{"formula": "Au1 O8 Se2 Tl1", "sg": "C2/m, No. 12", "xc": "r2SCAN+rVV10, under hydrostatic pressure", "bulk modulus under hydrostatic pressure [GPa]": 31}
{"formula": "monoclinic zirconia", "xc": "r2SCAN", "bulk modulus under hydrostatic pressure [GPa]": 176, "highest vibration at Γ, without the longitudinal shift [cm⁻¹]": 748, "measured": "highest zone-centre phonon = 753 cm⁻¹ (monoclinic, powder, Raman spectroscopy)"}
{"formula": "beta-strontium bromide", "sg": "Fm-3m, No. 225", "xc": "r2SCAN+rVV10, under hydrostatic pressure", "bulk modulus under hydrostatic pressure [GPa]": 33}
{"formula": "Bi2 Cl1 Cs1 F6", "sg": "Imm2, No. 44", "xc": "r2SCAN+rVV10, under hydrostatic pressure", "bulk modulus under hydrostatic pressure [GPa]": 30}